DFT results

Within HSE, In₂SbAs (P4̄m2) is found to have a computed E_g of 0.12 eV. Measurements on InAs0.50Sb0.50 (alloy, zinc blende, F-43m) find a band gap of 0.11 eV (film, 5 K, magneto-infrared transmission). Sn₂Ni₂Sm (P2₁/m) was studied in r²SCAN (remark: 4f moments left out), where its net magnetization equals 0.00 Bohr magnetons per atom. Within r²SCAN, SnLiTe₂ (R3̄m) is found to have a formation enthalpy of -0.56 eV atom⁻¹. Within GW (G0W0 from r2SCAN), V₂Mg₃O₈ (Cmce) (start: r²SCAN) is found to have a computed E_g of 5.89 eV. Experimentally, it has an optical gap of 3.85 eV (fundamental absorption boundary, optical absorption). Within HSE, GeSe (Cmcm) is found to have a computed E_g of 0.77 eV. In experiments on GeSe (Pnma), the band gap is 1.2 eV (optical). Within r²SCAN, Pd₇MnGe₂ (I4/mmm) (elements: metals) is found to have a lowest antisite pair formation energy of 1.04 eV. Within r²SCAN, LaCu3Al2 (Cmmm) is found to have a formation enthalpy of -0.40 eV atom⁻¹. Co₃Hf (Pm3̄m) was studied in r²SCAN, where its net magnetization equals 0.70 Bohr magnetons per atom. In the lab, Co3Hf (C15, Fd-3m) shows a saturation moment per atom of 0.09 μB. Within a calculation of effective masses (r2SCAN on HSE06's structure, without spin-orbit coupling), BeZn₃Se₄ (P4̄3m) is found to have a m*_DOS,e of 0.16 m_e, a density of states effective mass of holes m_dh of 2.55 m_e, an average hole effective mass of 0.76 m_e, a smallest splitting between the lowest and next conduction bands near the conduction band minimum of 0.88 eV, an electron effective mass in the lightest direction of 0.17 m_e and an electron effective mass in the heaviest direction of 0.17 m_e. DyAgSe2 (I41md) was studied in HSE, where its theoretical density equals 7.16 g/cc and its E_hull (compound itself excluded from the hull) equals 35 meV atom⁻¹. Experimentally, it has a density of 7.29 g/cm³ (tetragonal, AgYbS2 type, X-ray). SrZrGeO5 (C2/c) was studied in r²SCAN, where its shear modulus G equals 47 GPa and its Young's modulus equals 122 GPa. Ti₈Pb₈O₂₃ (Pm) was studied in r2SCAN+U, where its shear modulus G equals 37 GPa and its Young's modulus equals 93 GPa. the CuAu-ordered AlGaAs₂(100) surface (against: water) was studied in HSE06, as a correction to r2SCAN+rVV10, where its ionization energy (HSE06) equals 5.54 eV and its depth of the HSE06 conduction band minimum below the vacuum level equals 3.67 eV. Within r2SCAN+U, FePrGe₂O₇ (P2₁/c) is found to have a bulk modulus B_0 of 140 GPa. InPtEr (P6̄2m) was studied in r²SCAN, where its V/N equals 21.1 Å^3/atom. Experiment gives InPtEr (P-62m) a volume of 20.89 Å³/atom (diffraction). Within r²SCAN, TaGa₇Cu₈O₁₆ (P1) is found to have a net magnetization of 0.00 Bohr magnetons per atom.